Computed values

Formula, Symmetry, Case, Functional, Remark, Result, experiment
TlO3Cl, R3m, "neutral vacant Tl site, 35-atom supercell, elemental reference states", r²SCAN, -, formation energy 3.3 eV, -
Zr4GeC2As, P-6m2, "(11-20)-oriented surface, 6.7 Å thick layer", r²SCAN, -, density of states within about 0.2 eV of the Fermi level 0.518 states/eV per atom, -
Ti6PtNiSi8, Pm, "neutral vacant Ti site (site 3 of 6), 32-site supercell", r²SCAN, -, density of states within about 0.4 eV of the Fermi level 0.555 states/eV per atom, -
barium iridium trioxide, P63mc, -, MACE-MPA-0 (machine-learned potential), -, volume 15 Å³/atom, BaIrO3 (Pm-3m): volume 13.79 Å³/atom (diffraction)
aluminium sulphide, I41md, "neutral vacant S site (2-fold site), S-rich limit, 40-atom supercell", PET-OMat-S (machine-learned potential), -, formation energy 3.1 eV, -
Sr2Ag3ZnAl4, C222, "substitutional Li on the Ag site (4-fold site), substitution level 1/9", PET-OMat-S (machine-learned potential), -, substitution energy 0.3 eV, -
Sc2CdSnO6, R3, "neutral antisite Sn on the Cd sublattice, 40-site supercell", GGA-PBEsol, -, calculated widest gap near the Fermi level 1.633 eV; calculated gap between filled and empty levels 1.400 eV, -
MgCo3Al2, P4/mmm, -, PET-OMat-S (machine-learned potential), -, volume 12 Å³/atom, -
K4RhO5, I4, "substitutional Pd on the Rh site, substitution level 1/4", GGA-PBEsol, "doubtful: the moment doesn't fit the electron count, so bands are partly filled on this k-mesh", calculated widest gap near the Fermi level 0.420 eV; calculated gap between filled and empty levels 0.000 eV, -
SrMn2F6, C2/m, "(010)-oriented surface, 8.1 Å thick layer", r²SCAN, not the ground state, calculated band gap 2.8 eV, -
Zr2Mo3Si4, P21/c, -, GGA-PBEsol, -, elastic Debye temperature 523.1 K, -
Nb2Rh9Zn, P4/mmm, "substitutional Ti on the Nb site, doped with 25% titanium", WC, -, density of states within about 0.4 eV of the Fermi level 0.883 states/eV per atom, -